[hybrid DFT (HSE06)] monoclinic CuK3Sb2 in P21/c: theoretical Eg^dir = 1.20 eV, theoretical fundamental gap including spin–orbit effects = 1.13 eV
[AFQMC on cohesion (against r2SCAN)] trigonal BeMoN4WZn in P3m1: AFQMC correction to the cohesive energy = 0.21 eV/atom
[hybrid DFT (HSE06)] tetragonal Ag4O5W in I-4: magnetic moment per atom = 0.0 Bohr magnetons per atom
[DFT (r2SCAN)] monoclinic C4Ga5 in P2/m: formation energy = 0.1 eV/atom
[r2SCAN+rVV10] monoclinic NiO4Se2Ta2 in P21/c: magnetic moment per atom = 0.0 Bohr magnetons per atom
[DFT (r2SCAN)] tetragonal Mg4Na4Pb3 in I-4m2: magnetic moment per atom = 0.0 Bohr magnetons per atom
[DFT (r2SCAN)] CsClO4 in P4/nmm: formation energy = -0.7 eV/atom; vs measured: CsClO4 (Pnma): formation enthalpy -443.1 kJ/mol (298 K)
[r2SCAN+rVV10] trigonal CrCuPt3S5 in P3m1: density ρ = 8.23 g/cc, energy above the convex hull of competing phases = 292 meV/atom, cohesive energy (E_coh) = 4.50 eV/atom, total density of states (TDOS) at EF = 0.62 per eV per atom
[DFT (r2SCAN)] triclinic sodium tetratungstate in P-1: formation energy = -2.3 eV/atom
[r2SCAN+U] CrP2O7 in P-1: formation energy = -2.3 eV/atom
[r2SCAN+rVV10] Mg3P2 in P-3m1: formation energy = -0.8 eV/atom; vs measured: Mg3P2 (Ia-3): formation enthalpy -464.6 kJ/mol (298 K, relative to white phosphorus)
[DFT (r2SCAN)] tetragonal MgMoO in P4/nmm (remark: the magnetic order is undecided): maximum atomic magnetic moment μ_max = 0.19 μB, magnetic polarization J = 0.02 T, abs(P(EF)) = 6 %, FM stabilisation energy against the most favourable competing order = 0.0 meV per magnetic atom
[DFT (r2SCAN)] monoclinic AlLi2Mn2NiO8 in C2/m: formation energy = -2.2 eV/atom
[DFT (r2SCAN)] orthorhombic AuCo3 in Pmmn: formation energy = 0.1 eV/atom
[r2SCAN+rVV10] orthorhombic AgCaLuTe3 in Pnma: volume per atom = 29 Å³ per atom
[DFT (r2SCAN)] trigonal Fe9SiTh2 in P3m1: shear modulus = 67 GPa, modulus of elasticity = 170 GPa
[r2SCAN+rVV10] triclinic Cu7Ge3Ni2P10 in P1, no spin: density ρ = 5.28 g/cc, cohesive energy (E_coh) = 4.05 eV/atom, total density of states (TDOS) at EF = 0.278 per eV per atom
[r2SCAN+rVV10] monoclinic Ga2HfTe5 in P21/m, no spin: theoretical energy band gap = 0.0 eV
[DFT (r2SCAN)] triclinic MoSr3Te5 in P-1: density ρ = 5.32 g/cc, energy above the convex hull of competing phases = 54 meV/atom, cohesive energy (E_coh) = 3.89 eV/atom, total density of states (TDOS) at EF = 0.07 per eV per atom
[r2SCAN+rVV10] Hf3BN5 in P21/c: theoretical energy band gap = 2.6 eV
[DFT (r2SCAN)] orthorhombic tricobalt boride in Pnma: volume per atom = 9 Å³ per atom; vs measured: volume 9.54 Å³/atom (diffraction)
[DFT (r2SCAN)] In2B3 in P-3m1: density ρ = 5.64 g/cc, cohesive energy (E_coh) = 4.60 eV/atom, total density of states (TDOS) at EF = 0.20 per eV per atom
[hybrid DFT (HSE06)] Sc2Be5C4 in P63/mmc: theoretical Eg^dir = 2.39 eV
[r2SCAN+U] Co2F7 in C2/c (remark: the magnetic order is undecided): magnetic moment per atom = 0.1 Bohr magnetons per atom